When C6H18BGaO (P21/c) (at 2 GPa) is calculated with TM, the hole mass (harmonic mean over directions) is 3.799 m_e.

We ran vdW-DF on Ti3Co2Ni (C2/c) (-0.75% uniaxial strain along [001]) and found that its density of states within about 0.4 eV of the Fermi level is 0.744 states/eV per atom.

When Ni3Ba (No. 166) (-3% biaxial strain in the (0001) plane) is calculated with MACE-MPA-0 (machine-learned potential), the volume is 19.1 Å³/atom.

We ran DFT (PBEsol) on Cd4Pd6SnPb (C2/m) and found that its density of states within about 0.4 eV of the Fermi level is 0.392 states/eV per atom.

We ran r2SCAN+rVV10 on Ni6FeCo2 (No. 12) and found that its magnetic moment is 1.21 μB/atom.

When Rb3SeO4F (No. 140) is calculated with SevenNet-0 (machine-learned potential), the shear modulus (Hill average) is 12.70 GPa, the Young's modulus (Hill average) is 32.29 GPa, the elastic constant C11 is 35.40 GPa, the elastic constant C12 is 14.16 GPa, the elastic constant C13 is 18.27 GPa and the elastic constant C33 is 41.47 GPa.

We ran DFT (PBEsol) on TiSiC2 (No. 186) and found that its bulk modulus is 186 GPa.

We ran hybrid DFT (HSE06) on SrCaIrAuIn4 (P1) (-1% biaxial strain in the (001) plane) and found that its density of states within about 0.4 eV of the Fermi level is 0.376 states/eV per atom.

When Ga5N4P (No. 119) (+1% biaxial strain in the (001) plane) is calculated with WC, the density of states within about 0.2 eV of the Fermi level is 0.044 states/eV per atom.

When PtBaTeS6 (No. 149) is calculated with hybrid DFT (HSE06), the computed smallest direct gap is 1.554 eV.

We ran DFT (PBEsol) on CrCs2ClBr5 (No. 107) and found that its magnetic moment is 0.23 μB/atom.

When Fe2InS2 (I4/mmm) is calculated with DFT (PBEsol), the density of states within about 0.2 eV of the Fermi level is 0.295 states/eV per atom.

When Hg3Mg3S4Se2 (No. 156) is calculated with PET-OMAD-S (machine-learned potential), the bulk modulus is 53 GPa.

We ran TM on SbP (No. 12) and found that its density of states within about 0.2 eV of the Fermi level is 0.216 states/eV per atom and its mean Fermi velocity is 10.10 10⁵ m/s.

We ran DFT (LDA) on In2Zn2S2Se3 (No. 164) and found that its elastic constant C33 is 90.47 GPa, its elastic constant C44 is 15.79 GPa and its Poisson's ratio (Hill average) is 0.317.

When AlCr (No. 227) (-1.5% biaxial strain in the (110) plane) is calculated with rMS-RPBEl, the computed band gap is 0.66 eV.

We ran hybrid DFT (HSE06) on Ga3In2P4As (No. 8) (-1% uniaxial strain along [100]) and found that its lattice constant a is 13.16 Å, its lattice constant b is 4.003 Å, its lattice constant c is 9.838 Å, its density is 4.669 g/cm³, its mean distance to the nearest neighbour is 2.407 Å and its shortest distance from Ga to its first shell of neighbours is 2.358 Å.

We ran DFT (PBEsol) on BaCuTeF (P4/nmm) (remark: doubtful) and found that its mean electronic relative permittivity is 7.276 and its long-wavelength refractive index (mean over directions) is 2.697.

We ran SevenNet-l3i5 (machine-learned potential) on TiV2HfN2 (No. 6) (remark: doubtful: it relaxed to a cell whose proportions differ from the given one's by over 8%) and found that its formation energy is -1.08 eV/atom.

When CIN (R3m) (at 1 GPa) is calculated with HSE06+D3, the lattice constant a is 6.635 Å, the lattice constant c is 5.814 Å, the density is 3.437 g/cm³, the mean distance to the nearest neighbour is 1.438 Å, the shortest distance from I to its first shell of neighbours is 2.000 Å and the longest distance from I to its first shell of neighbours is 2.000 Å. Measurements on CIN (hexagonal, R3m) at ambient pressure find a = 6.87, c = 6.02 Å.

When BaAuCu2 (R-3m) is calculated with PET-OMat-S (machine-learned potential), the bulk modulus is 50 GPa.

When Al3CrCd2O8 (No. 166) (+2.25% shear strain between [11-20] and [0001]) is calculated with DFT (r2SCAN), the largest spin moment on one atom is 2.902 μB, the energy relative to the unstrained cell is 1.017 meV/atom and the shear stress is 1.357 GPa.

When ilmenite NiTiO3 (R-3) (at 4 GPa) is calculated with DFT (r2SCAN), the electron effective mass is 1.95 m_e.

When TaHf3P4 (No. 156) is calculated with MS2, the computed band gap is 0.00 eV.

When PbZrMg2O6 (No. 146) is calculated with DFT (PBEsol), the static dielectric constant is 16.7.

When Cu2Cr3NbS8 (R-3m) is calculated with SevenNet-0 (machine-learned potential), the bulk modulus is 92 GPa.

We ran SevenNet-0 (machine-learned potential) on FeLaSi (No. 129) (-3% biaxial strain in the (100) plane) and found that its volume is 19.3 Å³/atom.

We ran DFT (r2SCAN) on CeCoSb2 (P4/nmm) (+1.6% biaxial strain in the (110) plane, other dimensions held) and found that its magnetic moment is 0.43 μB/atom.

When BaLaNiPO6 (Cm) is calculated with CHGNet 0.3.0 (machine-learned potential), the lowest optical phonon at the zone centre (negative if imaginary) is -54.71 cm⁻¹.

We ran DFT (LDA) on AuAg3Se2 (No. 155) and found that its formation energy is 0.01 eV/atom. Measurements on AuAg3Se2 (I4132) find a formation enthalpy of -77 kJ/mol, or -0.133 eV per atom (at 298 K, by galvanic cell measurements).

When Hf3Sn (Pm-3m) is calculated with MVS, the reflectance at 589 nm is 56.50 %, the refractive index at 589 nm is 1.978, the extinction coefficient at 589 nm is 3.053, the refractive index at 193 nm is 2.240 and the extinction coefficient at 193 nm is 2.105.

We ran TASK on Zn7Sc6 (No. 166) and found that its density of states within about 0.4 eV of the Fermi level is 0.795 states/eV per atom.